First-principles data

Calculations on ZnCdCu$_4$Si$_2$Se$_8$ (Pm) with PET-OMat-S+D3(BJ) (machine-learned potential) yield an arithmetic mean of the Voigt and Reuss shear moduli of 26.59 GPa and a Young's modulus (Voigt–Reuss–Hill average) of 70.70 GPa.
Calculations on Y$_3$Sc$_2$InN$_6$ (P2/m) (uniaxially strained by -1.5% along [100]) with PBEsol yield an average electron effective mass of 0.25 m₀.
With SevenNet-0 (machine-learned potential), we obtain for K4HI3 (P4/mmm) (on the lattice of K4HBr3) a bulk modulus K of 25 GPa.
Calculations on zirconium pentatelluride (ZrTe$_5$) (Cmcm) (uniaxially strained by +3% along [100]) with PET-OMat-S+D3(BJ) (machine-learned potential) yield a strain energy per atom of 4.601 meV per atom and a longitudinal stress in uniaxial tension (+) or compression (−) of 1.642 GPa.
With LDA, we obtain for titanium mononitride (TiN) (P6$_3$/mmc) a density of states within about 0.2 eV of the Fermi energy of 0.563 states/eV per atom.
With HSE06, we obtain for lithium hydrogen sulfide (LiHS) (Ama2) (sheared by +2.25% between the [001] and [010] axes) a calculated bandgap of 4.63 eV.
With rev-vdW-DF2, we obtain for tungsten difluoride dioxide (WO$_2$F$_2$) (Pmc2$_1$) (-2% biaxial strain parallel to (100)) a cell length a of 6.556 Å, a b of 3.809 Å, a unit cell dimension c of 7.549 Å, a crystallographic density D$_x$ of 4.472 g/cc, a mean nearest-neighbor separation of 1.823 Å and a shortest W–neighbor distance in the first coordination shell of 1.782 Å.
Calculations on a sheet of W2ReS6 with PBEsol yield an E$_{form}$ of -0.69 eV atom⁻¹.
Calculations on clinopyroxene magnesium metagermanate (C2/c) with PBE yield an average volume per atom of 11.4 Å³ per atom. Experimentally, it has a volume of 10.88 Å³/atom (293 K, diffraction).
Calculations on a free-standing 2D crystal of SbNbC$_2$ with HSEsol yield a calculated direct band gap of 2.245 eV.
With PBEsol, we obtain for SiGe$_5$N$_8$ (Pm) (uniaxially strained by -0.75% along [001]) a calculated direct band gap of 2.545 eV.
Calculations on trigonal BaSi2 (P-3m1) with PBE yield a crystallographic density D$_x$ of 4.199 g/cc, a mean nearest-neighbor separation of 2.733 Å, a cell length a of 4.069 Å, a unit cell dimension c of 5.337 Å and a ⟨d$_{NN}$⟩ (Ba site, 6-fold coordination) of 3.309 Å. When it is measured, the density is 4.26 g/cm³ (high-pressure form, EuGe2 type) and a = 4.047, c = 5.33 Å (high-pressure form, EuGe2 type, X-ray diffraction).
With PBE, we obtain for Sr$_2$TiPbO$_6$ (P4/mmm) an average volume per atom of 14.0 Å³ per atom.
With optB88-vdW, we obtain for Ti3TaSi4 (Pmmm) (-2.4% uniaxial strain along [001]) a density of states within about 0.2 eV of the Fermi energy of 0.578 states/eV per atom.
Calculations on MgAl (R-3m) (uniaxially strained by -2% along [1-100]) with MEAM (force field) yield an average volume per atom of 19.7 Å³ per atom.
With PBE, we obtain for Y2V17B3 (R-3m) a highest spin magnetic moment among all atomic sites of 0.000 μ_B.
Calculations on Hf$_4$TiCN$_4$ (R3m) with SevenNet-0 (machine-learned potential) yield a wavenumber of the lowest-lying optical phonon at the Brillouin zone centre (negative if imaginary) of 67.58 cm-1.
Calculations on VSi3C4 (P3m1) with revPBE (remark: doubtful: it includes the strain energy of another functional's geometry) yield an E$_{form}$ of -0.15 eV atom⁻¹.
Calculations on Sn$_3$C$_2$Ge (Imm2) with MACE-MPA-0 (machine-learned potential) yield an average volume per atom of 20.0 Å³ per atom.
Calculations on In$_2$AlP$_2$As (Cm) with PET-MAD-S 1.6+D3(BJ) (machine-learned potential) yield an E$_{form}$ of -0.46 eV atom⁻¹.
Calculations on Sr2ZrGeO6 (Fm-3m) with LDA yield an average electron effective mass of 0.43 m₀.
Calculations on InPO3 (R3m) with rev-vdW-DF2 yield an average volume per atom of 11.9 Å³ per atom.
Calculations on CdZnS$_2$ (P-4m2) (P = 1.5 GPa) with PBEsol yield a cell length a of 3.903 Å, a unit cell dimension c of 5.626 Å, a crystallographic density D$_x$ of 4.688 g/cc, a mean nearest-neighbor separation of 2.366 Å, a shortest Zn–neighbor distance in the first coordination shell of 2.323 Å and a longest Zn–neighbour distance in the first coordination sphere of 2.323 Å.
Calculations on MgCdZn$_2$O$_4$ (Amm2) (+2.4% biaxial strain parallel to (001)) with HSE06@PBE yield a calculated direct band gap of 2.226 eV.
Calculations on GaAlN$_2$ (C2/m) (using the ScAlN$_2$ cell parameters) with vdW-DF-cx yield a calculated bandgap of 0.97 eV.
Calculations on delta-Al$_3$Ni$_2$ with EAM (force field) yield an average volume per atom of 15.7 Å³ per atom.
With r2SCAN, we obtain for Mo$_2$S$_2$SeTe (P3m1) a density of states within about 0.4 eV of the Fermi energy of 0.068 states/eV per atom.
Calculations on Fe3SO6 (R3) with r2SCAN yield a highest spin magnetic moment among all atomic sites of 3.890 μ_B.
Calculations on VMoN2 (P4/mmm) (at 6 GPa) with PBEsol yield a relative volume variation of -1.716 %.
With PBE, we obtain for V$_3$C$_2$F (P-4m2) a crystallographic density D$_x$ of 5.216 g/cc, a mean nearest-neighbor separation of 2.104 Å, a cell length a of 2.777 Å, a unit cell dimension c of 8.083 Å and an average first-shell bond length around the V site of 2.128 Å.
With PBE+D3, we obtain for beta-sodium disulfide a calculated bandgap of 1.21 eV.
Calculations on beta-Si3N4 (P63/m) (+1% biaxial strain in the (10-10) plane, other dimensions held) with PBEsol yield a mean nearest-neighbor separation of 1.751 Å, a shortest Si–neighbor distance in the first coordination shell of 1.746 Å and a longest Si–neighbour distance in the first coordination sphere of 1.759 Å.